## YInAl2 (P4/mmm, no. 123)
PBEsol results
enthalpy of formation: -0.43 eV atom⁻¹

## LaAu2Sn2 (P4/nmm)
r²SCAN results
enthalpy of formation: -0.67 eV atom⁻¹

## Ni5CuIn2 (R-3m, no. 166)
r²SCAN results
enthalpy of formation: -0.02 eV atom⁻¹

## Hf2GaB (R3m, no. 160)
RPA@r²SCAN results
enthalpy of formation: -0.41 eV atom⁻¹

## WCo (Pmma, no. 51)
LDA results
remark: doubtful: it includes the strain energy of another functional's geometry
enthalpy of formation: -0.03 eV atom⁻¹

## La4GePTe2 (Cmmm)
MS-B86bl results
remark: doubtful: it includes the strain energy of another functional's geometry
enthalpy of formation: -1.43 eV atom⁻¹

## LaAuCuGaSn (P4/nmm, no. 129), (1,1) superlattice
MS-B86bl results
remark: doubtful: it includes the strain energy of another functional's geometry
enthalpy of formation: -0.64 eV atom⁻¹

## NbMoW6 (Pmmm, no. 47), (1,1) superlattice
r²SCAN+rVV10+SOC results
remark: doubtful: it includes the strain energy of another functional's geometry
enthalpy of formation: -0.02 eV atom⁻¹

## MnCo2Sn (P4/mmm, no. 123)
HSE06 results
remark: doubtful
enthalpy of formation: -0.13 eV atom⁻¹
expt.: MnCo2Sn (Fm-3m): formation enthalpy = -62.5 kJ/mol, or -0.162 eV per atom (give or take 0.029, at 298 K, by direct synthesis calorimetry)

## cubic BaSnO3 (Pm-3m)
PBEsol results
enthalpy of formation: -2.30 eV atom⁻¹

## Co8NiPd (Pmmn), 2 + 2 superlattice
MACE-MPA-0 (machine-learned potential) results
enthalpy of formation: 0.04 eV atom⁻¹

## rutile niobium(IV) oxide
RPA@r²SCAN results
enthalpy of formation: -2.62 eV atom⁻¹
expt.: formation enthalpy = -797 kJ/mol, or -2.75 eV/atom (rutile type)

## indium(III) nitride (InN) (F-43m, no. 216)
RPA@r²SCAN results
enthalpy of formation: -0.03 eV atom⁻¹
expt.: InN (P63mc): formation enthalpy = -4.8 kcal/mol (298 K)

## ordered Mo3Mg0.5Cd0.5 (Pm-3, no. 200), (1,1) superlattice
HSE06 results
enthalpy of formation: 0.35 eV atom⁻¹

## SrMgPF (P4/nmm, no. 129)
HSE06 results
enthalpy of formation: -2.18 eV atom⁻¹

## L12 TiRh3
LDA results
remark: doubtful: it includes the strain energy of another functional's geometry
enthalpy of formation: -0.64 eV atom⁻¹

## LaV2Si2C (P4/mmm, no. 123)
WC results
remark: doubtful: it includes the strain energy of another functional's geometry
enthalpy of formation: -0.65 eV atom⁻¹

## In2AlGaSe6 (R3m, no. 160), (1,1) superlattice
r²SCAN+D3(BJ) results
enthalpy of formation: -0.75 eV atom⁻¹

## PdAuNiSn2 (P3m1, no. 156)
PBEsol results
enthalpy of formation: -0.29 eV atom⁻¹

## TiNi2Pt2 (P2/c, no. 13), (2,2) superlattice
PBEsol results
enthalpy of formation: -0.22 eV atom⁻¹

## nickel disilicide (NiSi2) (Fm-3m, no. 225)
PBEsol results
enthalpy of formation: -0.45 eV atom⁻¹
expt.: formation enthalpy = -87 kJ/mol

## Hf2AgN (P63/mmc)
OFR2 results
enthalpy of formation: -0.99 eV atom⁻¹

## magnesium gallium selenide (MgGa2Se4) (P-42m, no. 111)
TM results
remark: doubtful: it includes the strain energy of another functional's geometry
enthalpy of formation: -0.77 eV atom⁻¹

## Sc2Ti2GaGe (P4/nmm, no. 129), (2,2) superlattice
optPBE-vdW results
remark: doubtful: it includes the strain energy of another functional's geometry
enthalpy of formation: -0.58 eV atom⁻¹

## Ir3PtCo2 (P3m1)
r²SCAN results
remark: doubtful: it includes the strain energy of another functional's geometry
enthalpy of formation: 0.06 eV atom⁻¹

## TiAlB4 (P6/mmm, no. 191), (1,1) superlattice
r²SCAN+rVV10 results
remark: doubtful: it includes the strain energy of another functional's geometry
enthalpy of formation: -0.53 eV atom⁻¹

## AgHgAl2O4 (P-6m2, no. 187)
WC results
remark: doubtful: it includes the strain energy of another functional's geometry
enthalpy of formation: -2.03 eV atom⁻¹

## TiNi2Si2 (I4/mmm, no. 139)
r²SCAN results
enthalpy of formation: -0.65 eV atom⁻¹

## BeMgCdSSe2 (Pmn21), 2 + 2 superlattice
r²SCAN results
enthalpy of formation: -1.03 eV atom⁻¹

## AuAlSn (Pmmn, no. 59), (2,2) superlattice
SevenNet-l3i5 (machine-learned potential) results
enthalpy of formation: -0.24 eV atom⁻¹

## Nb2SeS (Pmm2), 4 + 4 superlattice
PET-OMat-S (machine-learned potential) results
enthalpy of formation: -0.71 eV atom⁻¹

## TaTiIr2Rh2Zn2 (P-4m2, no. 115), (1,1) superlattice
SCAN results
remark: doubtful: it includes the strain energy of another functional's geometry
enthalpy of formation: -0.75 eV atom⁻¹